Simulation summary

When Pd4Ag (space group R-3m) (ε_[11-20] = +2%, uniaxial) is calculated with vdW-DF3-opt1 (remark: doubtful: the average over energy may be far from the value at the Fermi level itself, and can even change the other way), the density of states within about 0.2 eV of the Fermi level is 1.692 states/eV per atom.
We ran HSE06 hybrid DFT on ScCu3P2 (space group P-3m1) (constrained to the YCu3P2 lattice) and found that its bulk modulus is 84 GPa.
We ran SCAN+rVV10 on WPBi (space group I4/mmm) and found that its density of states within about 0.2 eV of the Fermi level is 0.476 states/eV per atom.
We ran DFT (PBEsol) on AsSbSTe2 (space group Imm2) and found that its volume is 26 Å³/atom.
We ran LDA (VWN) on TiNb2Pb (space group P42/mmc) and found that its density of states within about 0.2 eV of the Fermi level is 1.639 states/eV per atom and its largest spin moment on one atom is 0.000 μB.
We ran r2SCAN meta-GGA on Cu3Cd2AsO6 (space group C2/m) and found that its formation energy is -1.0 eV/atom.
When BaAl2SnO6 (space group P4/mmm) is calculated with mBEEF, the formation energy is -2.4 eV/atom.
When ordered K0.4Na0.6Br (space group C2/m) is calculated with SevenNet-l3i5+D3(BJ) (machine-learned potential), the volume is 30 Å³/atom.
When BaAgCu2 (space group R-3m) is calculated with HISS, the lowest optical phonon at the zone centre (negative if imaginary) is 46.26 cm⁻¹.
When CaBi2O6 (space group P-31m) ((10-10)-plane biaxial strain: -1%) is calculated with DFT (PBEsol), the calculated smallest direct gap is 1.281 eV.
We ran DFT (PBEsol) on Ag7Pt (space group C2/m) and found that its lowest optical phonon at the zone centre (negative if imaginary) is 58.97 cm⁻¹.
We ran HSE06+D3(BJ) on Sc2CI2 (space group P-3m1) and found that its volume is 22 Å³/atom.
We ran HSE06 hybrid DFT on In4Al2N3As3 (space group P3m1) (remark: doubtful: it includes the strain energy of another functional's geometry) and found that its formation energy is 0.0 eV/atom.
When WPt5 (space group P4/mmm) is calculated with MACE-MPA-0 (machine-learned potential), the volume is 16 Å³/atom.
When ordered PtSi0.25Ge0.75 (space group Pm) ((100)-plane biaxial strain: -1%) is calculated with MACE-MPA-0 (machine-learned potential), the energy relative to the unstrained cell is 1.774 meV/atom and the mean in-plane stress, positive in tension is -1.739 GPa.
When Hg5Al2 (space group C2/c) is calculated with r2SCAN meta-GGA, the formation energy is 0.1 eV/atom.
When CsNa2TaSe4 (space group I-42m) is calculated with PET-MAD-S 1.6+D3(BJ) (machine-learned potential), the elastic constant C44 is 4.17 GPa, the Poisson's ratio (Hill average) is 0.376, the longitudinal speed of sound in a polycrystal is 2.602 km/s, the transverse speed of sound in a polycrystal is 1.159 km/s and the elastic Debye temperature is 122.3 K.
When LuCu6N8 (space group Fm-3m) is calculated with SCAN (remark: doubtful: the run may have ended in a false, metastable or unconverged electronic or spin state), the density of states within about 0.4 eV of the Fermi level is 0.579 states/eV per atom and the largest spin moment on one atom is 0.000 μB.
We ran HSE06 hybrid DFT on KCuF6 (space group R-3) (remark: doubtful: two programs disagree under PBEsol) and found that its volume is 15 Å³/atom.
When Zr4CoPt3Ge4 (space group Pm) is calculated with DFT (PBEsol), the calculated band gap is 0.0 eV.
We ran mBEEF on TiNiFe2Ir2Al2 (space group P-4m2) (remark: not the ground state; doubtful: it includes the strain energy of another functional's geometry) and found that its formation energy is -0.6 eV/atom.
When ordered LaAl0.5Ga0.5O3 (space group R-3) is calculated with HSE06 hybrid DFT, the formation energy is -3.2 eV/atom.
Experimentally, C2H10N2O5 (P21212) has a = 8.035, b = 10.309, c = 3.795 Å (diffraction, on the paper's own axes). When oxammite (C2H10N2O5) ((100)-plane biaxial strain: +0.8%) is calculated with HSE06+D3, the lattice constant a is 7.861 Å, the lattice constant b is 10.34 Å, the lattice constant c is 3.725 Å, the density is 1.559 g/cm³, the mean distance to the nearest neighbour is 1.096 Å and the shortest distance from H to its first shell of neighbours is 0.984 Å.
We ran DFT (PBEsol) on Zr2CoPtSi2 (space group C2/m) and found that its lowest optical phonon at the zone centre (negative if imaginary) is 116.7 cm⁻¹.